| Formula | Space group | System | expt. | Theory | Remark | Result |
|---|---|---|---|---|---|---|
| NbNi | Pmma | +2.4% uniaxial strain along [001], other dimensions held | - | vdW-DF-C09 | - | calculated band gap 0.00 eV |
| GaAl4P2As3 | R3m | +1.8% shear strain between [11-20] and [0001] | - | DFT (PBEsol) | - | hole mass (harmonic mean over directions) 0.230 m_e; energy relative to the unstrained cell 0.829 meV/atom; shear stress 0.674 GPa |
| C2N2S | Pbca | +2% biaxial strain in the (100) plane | unstrained C2N2S (Pbca): volume = 18.88 Å³/atom (diffraction) | r2SCAN+D3(BJ) | - | volume 17.4 Å³/atom |
| SrCu3Ge4O12 | Im-3 | - | - | MACE-MPA-0 (machine-learned potential) | - | longitudinal speed of sound in a polycrystal 7.130 km/s; transverse speed of sound in a polycrystal 4.091 km/s; elastic Debye temperature 626.8 K |
| delafossite CuAlO2 | R-3m | +1% uniaxial strain along [0001] | - | DFT-LDA | - | calculated band gap 2.04 eV |
| LaHfSbO6 | P312 | +1% biaxial strain in the (11-20) plane, other dimensions held | - | r2SCAN meta-GGA | - | onset of strong absorption (10 per μm) 4.880 eV; reflectance at 589 nm 10.96 %; refractive index at 589 nm 1.990; extinction coefficient at 589 nm 0.000; refractive index at 193 nm 2.287; extinction coefficient at 193 nm 0.458 |
| Sr2Y2O5 | P4/mmm | - | - | DFT-LDA | - | electron effective mass 0.37 m_e |
| TaCo4Al5 | P4/mmm | - | - | HSE06 hybrid DFT | - | lowest optical phonon at the zone centre (negative if imaginary) 78.32 cm⁻¹ |
| MnZnGa4O8 | F-43m | +2% biaxial strain in the (111) plane | - | DFT (PBEsol) | - | volume 10.8 Å³/atom |
| ordered Ge0.75Si0.25C | P-6m2 | +2% uniaxial strain along [11-20] | - | r2SCAN+rVV10 | - | lattice constant a 3.184 Å; lattice constant c 13.75 Å; density 3.993 g/cm³; mean distance to the nearest neighbour 1.841 Å; shortest distance from Si to its first shell of neighbours 1.837 Å; longest distance from Si to its first shell of neighbours 1.857 Å |
| Al5P2AsSb2 | Cm | - | - | DFT (PBEsol) | doubtful: it relaxed to a cell whose proportions differ from the given one's by over 8% | formation energy -0.33 eV/atom |
| A15 Zr3Au | Pm-3n | -3% biaxial strain in the (110) plane, other dimensions held | - | EAM (force field) | - | energy relative to the unstrained cell 29.55 meV/atom; mean in-plane stress, positive in tension -7.417 GPa |
| TiHf2VO8 | C222 | +1% biaxial strain in the (100) plane | - | r2SCAN meta-GGA | - | spin polarisation near the Fermi level 98.50 %; largest spin moment on one atom 0.878 μB; mean in-plane stress, positive in tension 2.101 GPa |
| rock-salt NaF | Fm-3m | +1.6% biaxial strain in the (001) plane, other dimensions held | unstrained NaF (Fm-3m): band gap = 11.5 eV (approximate value) | GW (G0W0@LDA) | - | calculated smallest direct gap 10.89 eV |
| Ta3Ag | Cmmm | at 8 GPa | - | PBEsol+SOC | - | density of states within about 0.2 eV of the Fermi level 0.775 states/eV per atom; mean Fermi velocity 4.088 10⁵ m/s |
| NaCl-type SnTe | - | -1.6% uniaxial strain along [001] | unstrained SnTe (NaCl type, Fm-3m): band gap = 0.18 eV (300 K) | HSE12 | - | calculated band gap 0.24 eV |